| Compound | Space group | Theory | Result | measured |
|---|---|---|---|---|
| Cu5AgZn2 | Amm2 | r2SCAN | ρλ product along the least favorable axis 10.0 ×10⁻¹⁶ Ω m² | - |
| tetragonal Mg2Ni | I4/mcm, no. 140 | r2SCAN | volume 16.8 Å^3/atom | Mg2Ni (P6222): volume = 17.25 Å³/atom (diffraction) |
| tetragonal VRh2Cu | P4/mmm, no. 123 | r2SCAN | unscreened Drude plasma frequency ħω_p 4.05 eV; minimum unscreened plasma energy over polarizations 3.82 eV; lowest volume plasmon energy E_p 20.96 eV; localized surface plasmon resonance quality factor −ε_1/ε_2 at 633 nm 0.11; solar absorptance of an opaque sample 32 %; luminous transmittance T_lum for a 10 nm thin film 8 % | - |
| monoclinic VHP2O7 | P2_1, no. 4 | r2SCAN+U | V_zz at the V nucleus -9.07 ×10²¹ V/m²; asymmetry parameter of the electric field gradient at V 0.72; magnitude of the V quadrupole coupling constant 11.4 MHz; frequency of the uppermost V NQR line 2.31 MHz; V_zz at the H nucleus 3.11 ×10²¹ V/m²; asymmetry parameter of the electric field gradient at H 0.12 | - |